Computed values

Crystal  Space group  System  Theory  Remark  Result  measured
CuPdPtHf  I4̄m2  neutral antisite Cu on the Pt sublattice (Cu(Pt)), 32-atom cell  r²SCAN+SOC  -  average DOS within approximately ±0.4 eV of the Fermi level 0.346 states/eV per atom  -
NiLiNaO₂  P3m1  -  TASK  -  magnetic moment per atom 0.40 μB/atom  -
SnSi₅C₆  R3  P at the C position (P(C)) (site 2 of 4), 1 in 24  r2SCAN meta-GGA  -  cell length a 5.505 Å; unit-cell parameter c 15.69 Å; average nearest-neighbor distance at the 4-coordinate dopant site 2.201 Å; change in cell volume per atom 2.439 %  -
PtTa₈  I4/mmm  (100) surface, 4.8 Å film  r2SCAN meta-GGA  -  vacuum work function 3.69 eV  -
Sn₇CdO₈  Pmm2  -  HSE06 hybrid DFT  -  average DOS within approximately ±0.4 eV of the Fermi level 0.078 states/eV per atom  -
VCr  Fd-3m  (111) surface, 13.3 Å film  HSE06 hybrid DFT  -  computed band gap 0.00 eV  -
AlGa₃In₄As₈  Pm  neutral In vacancy (V(In)) (site 3 of 4), 32-atom cell  DFT-LDA  doubtful: the moment doesn't fit the electron count, so bands are partly filled on this k-mesh  computed gap between the highest occupied and lowest unoccupied levels 0.000 eV  -
Zr₄S₅SeTe₂  Pm  -  r2SCAN meta-GGA  doubtful: the average over energy may be far from the value at the Fermi level itself, and can even change the other way  average DOS within approximately ±0.4 eV of the Fermi level 0.119 states/eV per atom  -
InAl3AsP3  Pmm2  -  PET-OMat-S (machine-learned potential)  -  bulk modulus 72 GPa  -
AlAgCo₂  P3m1  (112̄0) surface, 8.1 Å film  r2SCAN meta-GGA  -  nearest-neighbor distance averaged over all atoms 2.447 Å; vertical distance between the film's topmost and bottommost nuclei 7.295 Å; closest atom–atom distance 2.314 Å  -
rhombohedral B₁₃C₂  -  N at the B position (N(B)) (next to 6 B), 7.69% N  HSE06 hybrid DFT  -  average DOS within approximately ±0.4 eV of the Fermi level 0.061 states/eV per atom  -
In₂CuMn  P4/mmm  -  HSE06 hybrid DFT  doubtful: it relaxed to a cell whose proportions differ from the given one's by over 8%  average DOS within approximately ±0.4 eV of the Fermi level 0.358 states/eV per atom; spin polarization P close to the Fermi level -18.01 %; Hill shear modulus 12.87 GPa; aggregate Young's modulus Y (VRH) 36.06 GPa; stiffness matrix element C11 100.6 GPa; stiffness matrix element C12 50.09 GPa  -
monoclinic TaBiBa₂O₆  -  Ru at the Bi position (Ru(Bi)), 1 in 4  B3LYP  -  computed widest DOS gap near the Fermi level EF 2.166 eV; computed gap between the highest occupied and lowest unoccupied levels 2.166 eV; net spin magnetic moment per cell 1 μB; maximum local spin moment 0.691 μB  TaBiBa2O6 (R-3): band gap 3.2 eV (film, 40 nm, optical absorption)
Ga₂GeSe  I4̄2d  -  SevenNet-0 (machine-learned potential)  -  heat of formation -0.30 eV atom⁻¹  -
Ga₂BaSi₂  Cmcm  (100) surface, 6.4 Å film  r2SCAN meta-GGA  -  nearest-neighbor distance averaged over all atoms 2.610 Å; vertical distance between the film's topmost and bottommost nuclei 4.574 Å; closest atom–atom distance 2.400 Å  -
KICl₂  R3̄m  Br at the I position (Br(I)), 1 in 7  r²SCAN+D3(BJ)-ATM  -  ΔE_sub 0.32 eV  -
Cr2Mn3Al  P4/mmm  -  r2SCAN meta-GGA  -  heat of formation 0.12 eV atom⁻¹  -
monoclinic BaCO3  P21/m  neutral C vacancy, 40-atom cell, from the pure elements  r²SCAN+rVV10  -  defect formation energy 6.86 eV  -
ZnRhZrMg  F4̄3m  neutral antisite Rh on the Zr sublattice (Rh(Zr)), 32-atom cell, from the pure elements  r2SCAN meta-GGA  -  defect formation energy 0.69 eV  -
Hf₄Mg₄Sb₃As  Amm2  -  r2SCAN meta-GGA  -  average DOS within approximately ±0.4 eV of the Fermi level 0.414 states/eV per atom; Hill shear modulus 42.72 GPa; aggregate Young's modulus Y (VRH) 108.2 GPa; mixing energy relative to MgHfSb and MgHfAs in the I4/mmm structure 13.78 meV atom⁻¹; VRH Poisson's ratio 0.267; longitudinal sound velocity vl (polycrystalline) 4.157 km/s  -
Sc₂PBi  R3̄m  -  r2SCAN meta-GGA  -  cell length a 3.927 Å; unit-cell parameter c 20.27 Å  -
Fe3Co4  I4/mmm  -  MACE-MPA-0 (machine-learned potential)  -  minimum optical phonon frequency ω_min at the Γ point (imaginary modes negative) 123.5 1/cm  -
BaSrMgH6  P3m1  -  HSE06 hybrid DFT  -  heat of formation -0.49 eV atom⁻¹  -
Sn₂SrBaO₄  Pmm2  -  DFT (PBEsol)  -  heat of formation -2.02 eV atom⁻¹  -